Calculations on BeGeTeO6 [P42nm] with r²SCAN yield a density of 6.02 g/cm³, an energy above competing phases of 85 meV/atom and a cohesive energy of 4.62 eV/atom. With r²SCAN, we obtain for AgCd4P11 [F-43m] a computed least direct gap of 0.39 eV. Calculations on CuTa3O8 [P2_1/c] with HSEsol yield a formation energy of -2.7 eV/atom. Calculations on Lu6Th2V5Re3B32 [Pm] with r²SCAN yield a magnetic moment of 0.0 μB/atom. With Boltzmann equation in r2SCAN+rVV10, we obtain for ScSbSe3 [R3m] a share of the lattice thermal conductivity that is tunnelling between modes at 300 K by the Boltzmann equation in r2SCAN of 3.80 %, a ratio of the best direction's lattice thermal conductivity to the worst's at 300 K by the Boltzmann equation in r2SCAN of 2.91, a lattice thermal conductivity in r2SCAN with dispersion forces at 300 K in the worst direction of 1.35 W/(m K), a mean width of the phonons, as a share of their frequency, in r2SCAN with dispersion forces at 300 K of 2.6 % and a mean lattice thermal conductivity at 300 K by the Boltzmann equation in r2SCAN of 3.07 W/(m K). Calculations on PdAuH [P4/mmm] with r²SCAN yield a shear modulus of 21 GPa and a Young's modulus of 62 GPa. Calculations on Rb4ZnP2 [R-3m] with HSE yield a computed band gap of 1.5 eV. With r2SCAN+rVV10, we obtain for the (102) surface plane of Cs3AsTe3 [P2_1/c] a surface energy of 0.2 J/m2. With r²SCAN, we obtain for MgGa5O8 [P4_332] a shear modulus of 73 GPa and a Young's modulus of 193 GPa. With HSE, we obtain for Ca(OF2)2(PF6)2 [P-1] a computed band gap of 6.2 eV. Calculations on SrSeF [C2/m] with r2SCAN+U yield a formation energy of -2.8 eV/atom. Calculations on Cs2HfF6 [P-3m1] with r2SCAN0 yield a static dielectric constant of 7. With vdW-DF3-opt2, we obtain for PdRe2O8 [C2/c] a density of 5.81 g/cm³ and an energy above competing phases of 44 meV/atom. Calculations on cotunnite-type ZrO2 [Pnma] with an independent-particle absorption spectrum (r2SCAN, shifted to G0W0's gap) yield a computed height of the onset of absorption above the band gap of 0.93 eV, a birefringence at 230 nm of 0.076 and a refractive index at 230 nm of 2.74. As measured, ZrO2 (baddeleyite, P21/c) has a size of the birefringence of 0.07 (single crystal, at 589 nm). As measured, ZrO2 (phase not stated) has a refractive index of 2.1 (at 633 nm). Calculations on the (110) surface plane of YOF [P2/c] with r²SCAN yield an ionization potential of 6.0 eV. With HSE, we obtain for Cs2ZnPb [P4_2/m] a magnetic moment of 0.0 μB/atom. With r2SCAN+U, we obtain for the (100) surface plane of Tl2CuAuO2 [F222] a surface energy of 0.2 J/m2. Calculations on MgB7 [Imma] with HSE yield a computed band gap of 2.2 eV. When MgB7 (Imma) is measured, the band gap is 1.9 eV (single crystal, UV-vis spectroscopy). With r²SCAN, we obtain for CuTaVO6 [P2_1/c] a volume of 11 Å³/atom. Calculations on ScHf2ZrN4 [P4/mmm] with r²SCAN yield a formation energy of -2.0 eV/atom. Calculations on Cs6Cu2Si2Te7Se [Pm] with r²SCAN yield an electronic permittivity by r2SCAN of 4.52. Calculations on FeOF [P-6m2] with r2SCAN+U yield a bulk modulus of 150 GPa. Calculations on Sr3AgHBrF3 [Pmmn] with TASK yield a computed excess of the least direct gap over the band gap in TASK of 0.44 eV. With GGA-PBEsol, we obtain for Hf4CN3 [P3m1] a bulk modulus of 269 GPa.